## FeCoPdNi (Pmmm), +1.5% biaxial strain in the (100) plane
r²SCAN results
magnetic moment: 1.5 Bohr magnetons per atom
observed: unstrained Fe0.25Co0.25Ni0.25Pd0.25 (alloy, Fm-3m): saturation moment per atom = 1.458 μB (50 K, isothermal magnetization curve)

## orthorhombic Ni3 Pd1 (Cmmm)
GGA-PBE results
bulk modulus B: 184 GPa

## β-silicon nitride, +1.5% isotropic strain within the (0001) plane
GGA-PBE results
ε<sub>⊥</sub> (normal to the (0001) plane): -0.553 %

## orthorhombic Mo1 O5 Zr1 (Pmn2<sub>1</sub>)
GGA-PBE results
hole effective mass (harmonic mean over directions): 3.468 mₑ
highest zone-center phonon frequency of the computed cell: 937.3 cm-1

## monoclinic ordered In<sub>0.2</sub>Ga<sub>0.4</sub>Al<sub>0.4</sub>P (Cm)
r²SCAN results
mean distance d<sub>avg</sub> of the 4 nearest atoms from the P site: 2.404 angstrom

## tetragonal ordered PbZr<sub>0.5</sub>Hf<sub>0.5</sub>O<sub>3</sub> (P4/mmm)
GGA-PBE results
lowest ω<sub>opt</sub>(Γ) (< 0 if imaginary): -117.8 cm-1

## Zn5SSe3Te (Imm2), +0.8% biaxial strain in the (001) plane
RPBE results
ΔE vs. the undeformed cell: 0.646 meV/atom
mean in-plane stress (negative in compression): 0.502 GPa

## IrCoNiSi6 (I4mm)
MACE-MPA-0 (machine-learned potential) results
bulk modulus B: 176 GPa

## In5AlN6 (P31m)
PBE0@PBE results
calculated direct band gap: 1.969 eV

## titanium(IV) sulfide (TiS<sub>2</sub>), 2D slab, lattice fixed to that of TiSe<sub>2</sub>
HSE03 results
electron affinity χ: 5.5 eV

## rhombohedral Co1 Te2 Zn1 (R-3m)
r²SCAN results
remark: doubtful: it includes the strain energy of another functional's geometry
ΔH<sub>f</sub>: 0.0 eV atom⁻¹

## Mo1 Se1 Te1, 2D slab, uniaxial strain ε<sub>yy</sub> = +0.75%, y in-plane and ⊥ shortest lattice vector
GGA-PBEsol results
hole effective mass (harmonic mean over directions): 0.803 mₑ